Simulation summary

The point defect I_{Te} in CdS2Te2Zn3 (space group P-4m2) (1/8 substitution) was studied in HSE06, where its theoretical widest gap near the Fermi level equals 1.564 eV and its theoretical gap between filled and empty levels equals 0.000 eV.
BaIr2 (space group P4_332) was studied in r2SCAN, where its density of states within about 0.4 eV of the Fermi level equals 0.596 states/eV per atom.
infinite-layer CaCuO2 was studied in PBEsol+DMFT, where its largest lasting moment of a d shell in the paramagnet equals 0.216 μB and its largest instantaneous moment of a d shell equals 0.788 μB.
In the lab, ZnSe (zincblende, F-43m) shows a density of 5.262 g/cm³. ZnSe (zinc selenide) (space group R3m) was studied in HSE06, where its lattice constant a equals 4.029 Å, its lattice constant c equals 39.56 Å, its density equals 5.172 g/cm³, its mean distance to the nearest neighbour equals 2.468 Å and its shortest distance between two atoms equals 2.467 Å.
Within r2SCAN+rVV10+SOC, the point defect Sb_{Bi} in Bi3Y4 (space group I-43d) (1/12 substitution) (remark: doubtful: it includes the strain energy of another functional's geometry) is found to have a substitution energy of -0.69 eV.
The (010) surface of PtPd5GeSi2 (space group Amm2) (5.6 Å film) was studied in LDA, where its theoretical band gap equals 0.00 eV.
CoO2Pt delafossite was studied in r2SCAN, where its density of states within about 0.4 eV of the Fermi level equals 0.152 states/eV per atom.
Zr3Ti5Si4 (space group Pm) was studied in PBEsol, where its formation energy equals -0.73 eV/atom.
Within rev-vdW-DF2, an ultrathin sheet of ordered GaSe0.5S0.5 (space group R3m) (4-layer-thick film) (remark: doubtful) is found to have an electron affinity of 4.07 eV.
The (11-20) surface of Ta2BP (space group P63/mmc) (5.0 Å film) was studied in PET-OMAD-S (machine-learned potential), where its surface energy equals 3.13 J/m2.
Within HSE06, the point defect Hf_{Nb}^× in C7HfNb2Ta4 (space group P-1) (supercell of 28 atoms) is found to have a density of states within about 0.4 eV of the Fermi level of 0.236 states/eV per atom.
AgAl3As2Te2 (space group P-4m2) was studied in BLYP, where its theoretical widest gap near the Fermi level equals 0.839 eV and its theoretical gap between filled and empty levels equals 0.839 eV.
The (110) surface of VAlO3 (space group P21/m) (10.4 Å film) was studied in SCAN+rVV10 (remark: not the ground state), where its theoretical band gap equals 1.08 eV.
Within r2SCAN+rVV10, MnO5Se2 (space group C2/c) is found to have a largest spin moment on one atom of 4.409 μB.
Within HSE06, the (101) surface of Fe3Pt2Ni (space group P4/mmm) (10.3 Å film) is found to have a theoretical band gap of 0.00 eV.
Within r2SCAN+rVV10, Co3Cu4 (space group R3m) is found to have a density of states within about 0.2 eV of the Fermi level of 0.498 states/eV per atom, a spin polarisation near the Fermi level of -45.76 % and a largest spin moment on one atom of 1.924 μB.
Within PBEsol+DMFT, the point defect Ru_{Fe} in CaFeGe2Ir (space group I-4m2) (1/5 substitution) is found to have a largest lasting moment of a d shell in the paramagnet of 1.364 μB and a largest instantaneous moment of a d shell of 2.110 μB.
A neutral Mo vacancy in VRuMo2O10 (space group P4) (28-atom cell) was studied in HSE06, where its density of states within about 0.4 eV of the Fermi level equals 0.066 states/eV per atom, its spin polarisation near the Fermi level equals 30.14 %, its net spin moment of the cell equals 2.004 μB and its largest spin moment on one atom equals 0.456 μB.
The (11-20) surface of Co4PtRh2 (space group R3m) (film thickness 6.5 Å) was studied in vdW-DF2, where its work function equals 5.01 eV.
Within PBEsol, Hg2SiGeO6 (space group R-3) is found to have a hole mass (harmonic mean over directions) of 2.073 m_e, a shear modulus (Hill average) of 101.5 GPa, a Young's modulus (Hill average) of 262.4 GPa, a highest zone-centre vibration of the computed cell of 717.6 cm⁻¹, a median energy of the optical transitions of 7.790 eV and an energy of mixing from HgGeO3 and HgSiO3 in the R-3c structure of -0.731 meV/atom.
Within r2SCAN, CoF6LiMgNa (space group R3) is found to have a net magnetic moment of 0.30 μB/atom.
ordered InSe0.75S0.25 (space group Pm) was studied in N12, where its hole mass (harmonic mean over directions) equals 0.229 m_e.
Within HSE06, the (010) surface of CdHg2Te3 (space group Cc) (film thickness 6.9 Å) is found to have an ionization energy of 5.37 eV.
Within HSE06, the point defect Cd_{Zn} (site 2 of 2) in N4WZn3 (space group Pmn2_1) (1/12 substitution) is found to have a substitution energy of 1.10 eV.
In experiments on undoped RuSi (P213), the band gap is 0.31 eV (activated resistivity). Within HSE06, the point defect Ag_{Ru} in FeSi-type ruthenium monosilicide (space group P2_13) (1/16 substitution) is found to have a theoretical widest gap near the Fermi level of 0.298 eV and a theoretical gap between filled and empty levels of 0.000 eV.
Within HSE06, the point defect Ge_{Si} in Co3Si (space group P6_3/mmc) (1/6 substitution) is found to have a density of states within about 0.4 eV of the Fermi level of 0.498 states/eV per atom.
Within HSE06, the point defect V_{O}^× (next to 3 Ga and 1 In) in CuGa4InO8 (space group F-43m) (supercell of 28 atoms) is found to have a net spin moment of the cell of 0.000 μB and a largest spin moment on one atom of 0.000 μB.
Zn substituting for Cu in Cu2CrGaO4 (space group C2/m) (1 in 8) was studied in PBEsol, where its net spin moment of the cell equals 0.906 μB and its largest spin moment on one atom equals 2.485 μB.
The (010) surface of Ge3MoPd2 (space group Pmc2_1) (film thickness 9.3 Å) was studied in HSE06 (remark: doubtful: it includes the strain energy of another functional's geometry), where its surface energy equals 2.36 J/m2.
Within PBEsol, SrAgTeF (space group P4/nmm) is found to have a volume of 21.8 Å³/atom.
The point defect V_{Hf}^× (next to 2 C and 4 N) in C2Hf3N2Ta (space group Cmmm) (vs. pure elements, 32 atoms/cell) was studied in PBEsol, where its formation energy equals 3.78 eV.
Within PBEsol, Sb substituting for Se (site 1 of 5) in Mg2Cd3Se5 (space group Cm) (1 in 15) (remark: doubtful) is found to have a substitution energy of 2.60 eV.